Computed values

With r²SCAN+rVV10, we obtain for ordered Mg0.25Zn0.75Se [#221] (remark: doubtful) an electronic DOS in a window of about ±0.2 eV centered on the Fermi energy of 0.136 states/eV per atom.
Experimentally, unstrained CrTe (NiAs type, P63/mmc) has an ordered moment of 2.45 μB (for Cr). Calculations on NiAs-type CrTe [P63/mmc] (+2.4% biaxial strain in the (11-20) plane) with DFT (LDA) yield an electronic DOS in a window of about ±0.2 eV centered on the Fermi energy of 0.614 states/eV per atom, a spin polarization around the Fermi energy of 35.55 %, a largest on-site spin moment of 3.850 μB, an elastic strain energy of 6.016 meV/atom and a mean in-plane stress σ_∥ (positive = tensile) of 2.059 GPa.
Calculations on ZrMoN2 [#187] with DFT (r2SCAN) (remark: without LO-TO splitting) yield a highest Γ-point phonon frequency of 604 1/cm.
Calculations on delta3-molybdenum mononitride (under uniaxial strain of -1% in the [1-100] direction) with DFT (r2SCAN) (remark: doubtful: the cells may differ in a second way, such as a distortion that only some of them made, so their differences needn't come from the stated change) yield an average nearest-neighbour interatomic distance of 2.148 Å, a shortest Mo–neighbor distance in the first coordination shell of 2.128 Å and a first-shell Mo bond distance (max.) of 2.232 Å.
As measured, Pd5Ga3 (Pbam) has a volume of 14.35 Å³/atom (diffraction). With DFT-PBE, we obtain for Pd5Ga3 [#55] a volume per atom of 15.0 Å³ per atom.
Calculations on In2Ga4ScAlSe12 [P1] (+1.5% biaxial strain in the (010) plane) with RPBE yield a computed band gap of 0.71 eV.
Calculations on Ba2TiPbO6 [#99] with DFT-PBE yield a formation energy per atom of -2.38 eV/atom.
Calculations on ZrGeSi2O8 [#5] (ε_biax = -3% in the (100) plane) with PW91 yield an effective mass of electrons of 0.71 m₀.
With SCAN, we obtain for Cu2SiO4 [#121] (remark: doubtful: it includes the strain energy of another functional's geometry) a formation energy per atom of -1.60 eV/atom.
Calculations on ordered Sn0.25Ge0.75Se [#8] with DFT-PBEsol yield a volume per atom of 22.8 Å³ per atom.
With DFT-PBE, we obtain for Fe3GaO6 [#146] (ε_biax = -1% in the (0001) plane) a unit-cell parameter a of 4.996 Å, a lattice constant c of 13.94 Å, a theoretical density of 5.509 g/cc, an average nearest-neighbour interatomic distance of 1.929 Å, a shortest Fe–neighbor distance in the first coordination shell of 1.916 Å and a first-shell Fe bond distance (max.) of 2.159 Å.
In experiments on unstrained HfN (NaCl type, Fm-3m), the density is 13.8 g/cm³ (X-ray density). Calculations on hafnium nitride [#194] (ε_biax = -1% in the (0001) plane) with DFT-PBEsol yield a unit-cell parameter a of 3.099 Å, a lattice constant c of 5.427 Å, a theoretical density of 14.16 g/cc, an average nearest-neighbour interatomic distance of 2.246 Å, a shortest Hf–neighbor distance in the first coordination shell of 2.246 Å and a first-shell Hf bond distance (max.) of 2.246 Å.
As measured, HgS (F-43m) has a volume of 25.05 Å³/atom (diffraction). With rev-vdW-DF2, we obtain for mercury sulfide [#63] a volume per atom of 22.4 Å³ per atom.
Calculations on ordered Na0.25Li0.75Ta0.5Nb0.5O3 [#8] (ε_biax = +1.5% in the (001) plane) with DFT-PBE yield a computed minimum direct band gap of 3.585 eV.
With rSCAN, we obtain for GeSiCSn [#25] an electronic DOS in a window of about ±0.2 eV centered on the Fermi energy of 0.247 states/eV per atom and an average Fermi velocity of 8.854 10⁵ m/s.
Calculations on ordered PbS0.25Se0.25Te0.5 [#160] with PET-OMAD-S (machine-learned potential) yield a formation energy per atom of -0.27 eV/atom.
When GaN (P63mc) is measured, the volume is 11.52 Å³/atom (diffraction). With DFT (r2SCAN), we obtain for wurtzite GaN [P63mc] a volume per atom of 11.4 Å³ per atom.
With DFT-PBEsol, we obtain for Ge2Si [C2/m] (+0.5% biaxial strain in the (001) plane) a first-shell Si bond distance (max.) of 2.419 Å and an out-of-plane strain ε_⊥ for the (001) orientation of -0.312 %.
Measurements on In0.5Al0.5N (alloy, wurtzite, P63mc) find an optical gap of 2.56 eV (film, sputtered on sapphire, degenerate n-type 10^20-10^21 cm-3, Burstein-Moss shifted). With HSEsol, we obtain for ordered In0.5Al0.5N [#12] a computed band gap of 2.60 eV.
With DFT (LDA), we obtain for MgZnF4 [Cmmm] (-0.8% uniaxial strain along [010]) an elastic strain energy of 0.604 meV/atom and a stress along the uniaxial loading direction (positive for tension) of -1.543 GPa.
With DFT (r2SCAN), we obtain for an atomically thin sheet of gallium phosphide an IP of 5.55 eV.
With GFN1-xTB (tight binding), we obtain for PbSi3C4 [#25] (in the unit cell of SnSi3C4) a computed band gap of 1.71 eV.
Calculations on Cu5ZnO6 [#38] with DFT-PBEsol yield a computed band gap of 0.00 eV.
With PBE+SOC, we obtain for GeSi3 [C2] (remark: doubtful: it includes the strain energy of another functional's geometry) a formation energy per atom of 0.17 eV/atom.